r2SCAN gives ordered Cd0.5Zn0.5Te (space group R3m) a calculated largest energy gap near the Fermi level of 1.210 eV and a calculated E_LUMO − E_HOMO of 1.210 eV.
r2SCAN+rVV10 gives a neutral native S interstitial in defect chalcopyrite ZnGa2S4 (cell size N_atoms = 35) a calculated largest energy gap near the Fermi level of 2.284 eV and a calculated E_LUMO − E_HOMO of 2.284 eV.
PBEsol gives the neutral Cl vacancy in ordered NaCl0.5Br0.5 (space group R-3m) (cell size N_atoms = 28) a calculated largest energy gap near the Fermi level of 3.050 eV and a calculated E_LUMO − E_HOMO of 0.077 eV.
HSE06 predicts that wurtzite InAs (space group P63mc) has a calculated largest energy gap near the Fermi level of 0.554 eV and a calculated E_LUMO − E_HOMO of 0.554 eV. Measurements on InAs (wurtzite, P63mc) find a band gap of 0.48 eV (nanostructure, 10 K, polarized photocurrent spectroscopy).
HSE03 predicts that Pb replacing Sc in Sc2Ti2O7 (space group C2/m) (x_Pb = 25%) has a calculated largest energy gap near the Fermi level of 1.984 eV, a calculated E_LUMO − E_HOMO of 0.566 eV, a total spin magnetic moment of the cell of 0.997 μB and a largest local spin magnetic moment μ_spin of 0.254 μB.
PBE gives MgCd2Zn3O6 (space group P3m1) a calculated largest energy gap near the Fermi level of 0.269 eV and a calculated E_LUMO − E_HOMO of 0.269 eV.
r2SCAN gives In replacing Sn in ordered Sn0.5Si0.5O2 (space group Cmmm) (1 of 8 replaced) a calculated largest energy gap near the Fermi level of 3.035 eV and a calculated E_LUMO − E_HOMO of 0.000 eV.
HSE06 predicts that ordered Zr0.75Hf0.25O2 (space group Amm2) has a calculated largest energy gap near the Fermi level of 5.772 eV and a calculated E_LUMO − E_HOMO of 5.772 eV.
r2SCAN+D3(BJ) predicts that a neutral Se vacancy in trigonal Se (space group P3121) (27-atom cell) has a calculated largest energy gap near the Fermi level of 0.436 eV and a calculated E_LUMO − E_HOMO of 0.338 eV. When undoped Se (hexagonal, P3121) is measured, the band gap is 1.79 eV (polycrystal, 298 K, indirect, from fit to absorption edge, photovoltaic absorption edge).
PBEsol predicts that a neutral H interstitial in SiC (space group P3m1) (40-atom cell) has a calculated largest energy gap near the Fermi level of 1.408 eV and a calculated E_LUMO − E_HOMO of 0.000 eV. When undoped SiC (4H, P63mc) is measured, the band gap is 3.3 eV (approximate).
PBEsol+D3 predicts that Ge replacing N in wurtzite AlN (space group P63mc) (+2.4% (0001) epitaxial strain, dopant fraction 1/24) has a calculated largest energy gap near the Fermi level of 1.895 eV and a calculated E_LUMO − E_HOMO of 0.213 eV. In the lab, undoped AlN (wurtzite, P63mc) shows a band gap of 6.2 eV (298 K).
r2SCAN gives InCu7O4 (space group C2/m) a calculated largest energy gap near the Fermi level of 0.533 eV and a calculated E_LUMO − E_HOMO of 0.533 eV.
HSE06 gives Sr2ZrTiO6 (space group I4/m) a calculated largest energy gap near the Fermi level of 4.188 eV and a calculated E_LUMO − E_HOMO of 4.188 eV.
r2SCANh predicts that Cd substituting for In (site 2 of 2) in In2Ga3AlP6 (space group Cm) (16.7% Cd) has a calculated largest energy gap near the Fermi level of 1.266 eV, a calculated E_LUMO − E_HOMO of 0.105 eV, a total spin magnetic moment of the cell of 1 μB and a largest local spin magnetic moment μ_spin of 0.098 μB.
PBE gives Pb replacing In in Y3In2N5 (space group R-3m) (1 of 6 replaced) a calculated largest energy gap near the Fermi level of 0.625 eV and a calculated E_LUMO − E_HOMO of 0.000 eV.
HSE03 predicts that a neutral Sn-on-Si antisite defect (next to 2 Ge, 1 Si and 1 Sn) in SnSi2Ge3 (space group Cm) (cell size N_atoms = 36) has a calculated largest energy gap near the Fermi level of 0.734 eV and a calculated E_LUMO − E_HOMO of 0.734 eV.